DFT results

Task: estimate the PBE0 result for Rb2SrCaAsP [Pm] (+3% uniaxial strain along [100]).
Answer: theoretical band gap 2.45 eV

Q: What does DFT (PBEsol) give for Ba2AsH [No. 129]?
A: The electron effective mass is 0.22 electron masses.

Q: What does DFT (PBEsol) give for Mg12Zn2In3Ga [P-6] (+1% biaxial strain in the (10-10) plane)?
A: The volume is 21.1 Å³ per atom.

Task: estimate the SOGGA result for AuCuSnTe3 [No. 11].
Answer: formation energy -0.10 eV per atom

Task: estimate the HSE06+D3 result for C11H13ClN2O [No. 2] (uniaxial strain ε = +0.5% along [100]).
Answer: volume 9.6 Å³ per atom
Experimentally, unstrained C11H13ClN2O (P-1) has a volume of 9.93 Å³/atom (296 K, diffraction).

Task: estimate the PET-OMat-S (machine-learned potential) result for AgCu2In5 [No. 8].
Answer: formation energy 0.05 eV per atom

Task: estimate the r2SCAN+rVV10 result for C4HN5 [No. 14] (+0.8% (010) biaxial strain).
Answer: hole mass (harmonic mean over directions) 5.422 m_e

Q: What does HISS give for TaNbAs2P2 [Pm]?
A: The volume is 16.6 Å³ per atom.

Q: What does GW (G0W0 from r2SCAN) give for Sr2HgAsSb [No. 36] (+1% (001) biaxial strain)?
A: The theoretical band gap is 0.41 eV.

Task: estimate the hybrid DFT (HSE06) result for Cs2PbF2Br4 [No. 139].
Answer: formation energy -1.65 eV per atom

Q: What does MACE-MPA-0 (machine-learned potential) give for Hf2InTe4 [P2/m]?
A: The shear modulus (Hill average) is 16.80 GPa, the Young's modulus (Hill average) is 40.81 GPa, the Poisson's ratio (Hill average) is 0.215, the longitudinal speed of sound in a polycrystal is 2.597 km/s, the transverse speed of sound in a polycrystal is 1.566 km/s and the elastic Debye temperature is 159.1 K.

Task: estimate the hybrid DFT (HSE06) result for Cd2InSbO6 [R3].
Answer: theoretical smallest direct gap 2.407 eV and hole mass (harmonic mean over directions) 2.340 m_e

Task: estimate the DFT (PBEsol) result for ZrTiIr4Cu2 [No. 123] (at a pressure of 4 GPa).
Answer: theoretical band gap 0.00 eV

Q: What does BEEF-vdW give for Cd2PtO4 [Cmmm]?
A: The bulk modulus is 98 GPa.

Task: estimate the LDA+U result for Ba2TiRuO6 [No. 123].
Answer: density of states within about 0.2 eV of the Fermi level 0.411 states/eV per atom

Q: What does HLE16 give for Tl3AgH4 [No. 44] (fixed Cs3AgH4 cell) (remark: doubtful)?
A: The electron effective mass is 0.50 electron masses.

Q: What does DFT (r2SCAN) give for La2HfRh4Ge3 [No. 115] (+1% (100) biaxial strain)?
A: The volume is 19.4 Å³ per atom.

Q: What does DFT (r2SCAN) give for TiCo2CuAlGa [No. 25] (Pmm2 ordering, 0% unlike pairs)?
A: The theoretical band gap is 0.00 eV.

Q: What does hybrid DFT (HSE06) give for BaTa4C6 [No. 123] (fixed BaTa4O6 cell)?
A: The theoretical band gap is 0.00 eV.

Task: estimate the GW (G0W0 from r2SCAN) result for La2ScAlO6 [No. 12].
Answer: theoretical smallest direct gap 5.709 eV

Q: What does DFT (r2SCAN) give for ZrCu4Ga [No. 216]?
A: The formation energy is -0.15 eV per atom.

Task: estimate the DFT (PBEsol) result for NaLi3PtO4 [P1] (Cm order with 38% unlike pairs).
Answer: volume 11.4 Å³ per atom

Task: estimate the LDA+U result for LiCrTe2 [No. 164] (moments aligned in the same direction).
Answer: magnetic moment 0.76 μB per atom

Q: What does DFT (r2SCAN) give for Ge2In2S5 [P-3m1] (remark: doubtful: it includes the strain energy of another functional's geometry)?
A: The formation energy is -0.47 eV per atom.

Task: estimate the DFT (PBEsol) result for ErNiO2 [R-3m] (remark: not the ground state; doubtful).
Answer: density of states within about 0.2 eV of the Fermi level 2.932 states/eV per atom and spin polarisation near the Fermi level -16.23 %

Q: What does rSCAN give for PbSi5C3Ge3 [No. 156]?
A: The volume is 16.0 Å³ per atom.

Task: estimate the PBEsol+DMFT result for Mn2CoPb3 [No. 65].
Answer: largest lasting moment of a d shell in the paramagnet 3.014 μB and largest instantaneous moment of a d shell 3.278 μB

Task: estimate the r2SCAN+rVV10 result for α-Ti3C2Si.
Answer: density of states within about 0.4 eV of the Fermi level 0.299 states/eV per atom

Q: What does BLYP give for TaCoPtAl [F-43m]?
A: The magnetic moment is 0.32 μB per atom.

Task: estimate the MS2 result for YRu3AlSn [P6/mmm].
Answer: density of states within about 0.4 eV of the Fermi level 1.039 states/eV per atom

Q: What does SG4 give for Mg6BiSbN [F-43m]?
A: The volume is 19.7 Å³ per atom.

Task: estimate the DFT (r2SCAN) result for AlB2 [No. 191] (uniaxial strain ε = +1% along [11-20]) (remark: doubtful: the k-mesh, or the interpolation on it, may be too coarse).
Answer: lattice constant c 3.268 Å, shortest distance from Al to its first shell of neighbours 2.376 Å and mean transverse strain -0.069 %
In the lab, unstrained AlB2 (AlB2 type, hP3, P6/mmm) shows a = 3.006, c = 3.252 Å.